When hexagonal La3MnGaSe7 (P63, no. 173) is calculated with r²SCAN (remark: not the ground state), the cell parameter a is 10.61 Å and the cell length c is 6.459 Å. As measured, La3MnGaSe7 (P63) has a = 10.589, c = 6.346 Å (single crystal, 293 K, single-crystal X-ray diffraction).
When Sc substituting for Al in PdAl2 (Fm-3m) (1 in 16) is calculated with AM05 (remark: doubtful: it includes the strain energy of another functional's geometry), the substitution energy is 0.10 eV.
When monoclinic FeC6N6H8O2 (C2/m, no. 12) is calculated with HSE06 (remark: doubtful), the theoretical largest eigenvalue gap in the neighborhood of the Fermi level is 3.252 eV.
We ran HSE06 on Pb3CdTe4 (Cmmm) and found that its theoretical E_gap (HOMO-LUMO) is 0.069 eV.